According to PBEsol, Cs2La2SSe3 (P3m1) (-0.75% biaxial strain in the (0001) plane) (remark: without LO-TO splitting) has a highest Γ-point phonon frequency of 231 cm⁻¹.
At the HISS level, SrRhGa (P4/nmm) shows a volume of 24 Å³ per atom.
According to HSE06, Mg2HgZnTe4 (P-4m2) has a calculated min. direct gap of 1.811 eV and an orientationally averaged effective hole mass (harmonic average) of 0.309 m_0.
According to DD-RSH-CAM, zinc-blende CdTe (F-43m) (+1% uniaxial strain along [111]) has a calculated electronic band gap of 1.5 eV. When unstrained CdTe (sphalerite, F-43m) is measured, the band gap is 1.5 eV (at Γ).
At the vdW-DF-cx level, SrCaNI (P-3m1) shows a heat of formation of -1.7 eV/atom.
At the PBEsol level, Cu3N (Pm-3m) (biaxially strained by +1.6% in the (110) plane) shows a minimum optical phonon frequency ω_min at the Γ point (imaginary modes negative) of 81.70 cm⁻¹.
At the r²SCAN level, Al3GaTiO8 (Cm) shows a heat of formation of -3.1 eV/atom.
According to AM05, ZrVAg (P4/nmm) (P = 2.5 GPa) has a volume of 17 Å³ per atom.
According to mBJ, MgGeN2 (R3m) (ε_biax = +3% in the (10-10) plane, all other strains zero) has a calculated electronic band gap of 0.9 eV. In experiments on MgGeN2 (Pna21), the band gap is 4.28 eV (film, optical transmittance).
At the r²SCAN level, Mo2Ge (P4/nmm) (on the lattice of Ti2Ge) shows an average DOS within approximately ±0.2 eV of the Fermi level of 0.748 states/eV per atom.
According to CHGNet 0.3.0 (machine-learned potential), NaLiCdTiO4 (I-4) (biaxially strained by -1.5% in the (001) plane) has a volume of 14 Å³ per atom.
According to HSE06, LaRhGa5 (P4/mmm) has a calculated electronic band gap of 0.0 eV.
At the vdW-DF3-opt1 level, MgZnGa (P6_3/mmc) shows an average DOS within approximately ±0.2 eV of the Fermi level of 0.308 states/eV per atom.
According to HSEsol+SOC, IrPdCuGa (F-43m) has a volume of 13 Å³ per atom.
According to r²SCAN, CsCaSbBr6 (P312) has a calculated electronic band gap of 3.4 eV.
At the rVV10 level, Ba2SrTl3S3Cl3 (Cm) shows a volume of 33 Å³ per atom.
At the HSE06 level, chalcopyrite CdGeAs2 (I-42d) shows a calculated min. direct gap of 0.477 eV. When it is measured, the band gap is 0.53 eV (0 K).
According to BLYP, LaAuAlSi2 (I4mm) has a heat of formation of -0.4 eV/atom.
At the HSE06 level, Ge2Si (P-3m1) (biaxially strained by +0.75% in the (0001) plane) shows a calculated min. direct gap of 1.092 eV.
According to rev-vdW-DF2, Ni6GaAs (P4/mmm) has an average DOS within approximately ±0.2 eV of the Fermi level of 0.707 states/eV per atom.
According to HSE06+D3, AuC4N3 (Ima2) has a minimum optical phonon frequency ω_min at the Γ point (imaginary modes negative) of -108.6 cm⁻¹.
According to r²SCAN, Li2MgZnAs2 (P-4m2) has a volume of 19 Å³ per atom.
At the HSE06 level, InGaBP3 (P3m1) (-0.5% biaxial strain in the (0001) plane) shows a strain along the (0001) plane normal of 0.207 %.
According to PBEsol, Mg2CdZnTe4 (Pmm2) has a bulk modulus B0 of 40 GPa.